First-principles data

PET-OMat-S (machine-learned potential) gives rhombohedral W3CrMo2N6 (space group R3) an elastic stiffness coefficient c44 of 268.7 GPa, a largest normal-mode wavenumber at the simulation cell's Brillouin-zone center of 606.0 cm^-1, a νH of 0.233, a longitudinal wave speed cL in a polycrystal of 7.096 km/s, a vt (polycrystal) of 4.188 km/s and a Debye temperature ΘD from the average sound velocity of 644.6 K.
r²SCAN predicts that a neutral carbon interstitial (C_{i}) in orthorhombic LuRu3C (space group Cmmm) (+2.4% biaxial strain in the (110) plane of the ordered structure, 30-atom supercell) has an electronic density of states near the Fermi level (within about 0.4 eV) of 0.421 states/eV per atom.
PBE+D2 predicts that rhombohedral Sb2Se2Te (space group R3m) (remark: doubtful: it includes the strain energy of another functional's geometry) has an E_f of -0.23 eV atom⁻¹.
PBE+D3(BJ) predicts that an atomically thin sheet of rhombohedral Ga2TeSe (space group R3m) (N = 3 layers) has a cleavage energy Ecl of 0.34 J/m².
PBE+D3(BJ) gives a sheet of InSbSeTe2 (space group R3m) (3 layers) (remark: doubtful) an electron work function of 4.22 eV.
HSE06@PBE predicts that LiNbO3-type magnesium metasilicate has a calculated bandgap of 7.55 eV. When MgSiO3 (enstatite, Pbca) is measured, the band gap is 8.8 eV (300 K, normal-incidence specular reflectance).
PBE gives a neutral aluminum vacancy defect (Vac_{Al}) in rhombohedral GaAlNAs (space group R3m) (28-atom simulation cell, with respect to the elemental phases) an E_f of 0.43 eV.
PBEsol predicts that a (11-20)-oriented surface of rhombohedral MgHgSeTe (space group R3m) (film 6.7 angstroms in thickness) has an ionisation energy of 5.33 eV.
revPBE predicts that PtNi3Si8 (space group P4/mmm) has an electronic density of states near the Fermi level (within about 0.4 eV) of 0.296 states/eV per atom.
r²SCAN gives the (11-20) surface of wurtzite AlP (space group P63mc) (17.4 Å film) a specific surface energy of 0.95 J/m².
PW91 predicts that the (110) surface of zinc-blende CdTe (space group F-43m) (14.0 Å film) has a calculated bandgap of 1.22 eV. Measurements on bulk CdTe (F-43m) find a band gap of 1.44 eV (298 K).
PBE predicts that Rb substituting for Ba in BaCaSi4 (space group P2/m) (1 in 4) has a substitutional energy of 1.52 eV.
LDA predicts that a tantalum-for-niobium substitution (Ta_{Nb}) in hexagonal NbWS4 (space group P-6m2) (25% Ta-doped) has an electronic density of states near the Fermi level (within about 0.4 eV) of 0.347 states/eV per atom.
PBEsol gives InP (indium monophosphide) a cell volume per atom of 25.4 Å3/atom. Experimentally, it has a volume of 25.41 Å³/atom (diffraction).
PBE gives a (110)-oriented surface of CsCl-type ScRu (film 9.1 angstroms in thickness) an electron work function of 3.99 eV.
r²SCAN predicts that a neutral calcium vacancy defect (Vac_{Ca}) in orthorhombic CaHg (space group Cmmm) ((110) biaxial strain ε = +1%, 32-atom cell, Hg-rich limit) (remark: doubtful) has an E_f of 0.92 eV.
vdW-DF-C09 gives a phosphorus-for-selenium substitution (P_{Se}) (site 2 of 3) in trigonal Tl2Ga2SSe3 (space group P3m1) (8.33% P-doped) (remark: doubtful: the moment doesn't fit the electron count, so bands are partly filled on this k-mesh) a total spin moment per cell of 0.526 μB and a largest local spin magnetic moment μ_spin of 0.057 μB.
PBE gives a (100)-oriented surface of tetragonal SrAl4 (space group I4/mmm) (film 4.4 angstroms in thickness) (remark: doubtful: it includes the strain energy of another functional's geometry) a specific surface energy of 0.91 J/m².
LDA+U predicts that a (100)-oriented surface of tetragonal Sr2HfTiO6 (space group I4/m) (film 8.4 angstroms in thickness) (remark: doubtful: it includes the strain energy of another functional's geometry) has a specific surface energy of 1.46 J/m².
r²SCAN predicts that tetragonal TiWAgCu2 (space group I4mm) has an E_f of 0.25 eV atom⁻¹.
PBEsol predicts that a (100)-oriented surface of tetragonal MoGaAs (space group I4mm) (film 4.9 angstroms in thickness) has a specific surface energy of 1.79 J/m².
PBE gives InGaSe3 (space group R3c) a unit-cell edge length a of 6.806 angstrom and a c of 18.34 angstrom.
PBEsol+D3(BJ) gives a (11-20)-oriented surface of trigonal InAl2P3 (space group P3m1) (film 6.0 angstroms in thickness) an electron affinity χ of 4.87 eV.
PBEsol predicts that a (110)-oriented surface of tetragonal RuIr (space group P4/mmm) (film 9.5 angstroms in thickness) has an electron work function of 5.33 eV.
PBE+D3(BJ) predicts that the (100) surface of CuZnAl4 (space group I422) (6.1 Å film) has an electron work function of 4.30 eV.
PBEsol gives orthorhombic MnPd2 (space group Pnma) an electronic density of states near the Fermi level (within about 0.4 eV) of 0.549 states/eV per atom and a largest local spin magnetic moment μ_spin of 3.736 μB. Experimentally, it has an ordered moment of 4 μB (orthorhombic, powder, for Mn, sample with 32 at% Mn, neutron diffraction).
HSE06 predicts that a (11-20)-oriented surface of trigonal ZnHgSSe (space group P3m1) (film 8.3 angstroms in thickness) has a calculated Eg^dir of 2.239 eV.
HSE03 gives monoclinic AlInP2 (space group Cm) a calculated bandgap of 2.25 eV. In the lab, Al0.5In0.5P (alloy, F-43m) shows a smallest direct gap of 2.69 eV (film, 5 K).
PBE+D3(BJ) gives a neutral selenium vacancy defect (Vac_{Se}) (site 2 of 3) in trigonal Cd5ZnS3Se3 (space group P3m1) (48-atom simulation cell, with respect to the elemental phases) (remark: doubtful: it includes the strain energy of another functional's geometry) an E_f of 2.51 eV.
PBEsol predicts that WMoS2Se2 (space group P3m1) has a calculated max. energy gap near EF of 0.703 eV and a calculated energy of the lowest unoccupied state relative to the highest occupied state of 0.703 eV. As measured, WMoS2Se2 (alloy, P63/mmc) has an optical gap of 1.74 eV (nanostructure, UV-Vis absorbance).
PBE predicts that the (010) surface of CoB4 (space group Pnnm) (8.0 Å film) has an electron work function of 5.47 eV.
r²SCAN predicts that rhombohedral AgLiCl2 (space group R-3m) has a calculated Eg^dir of 3.674 eV.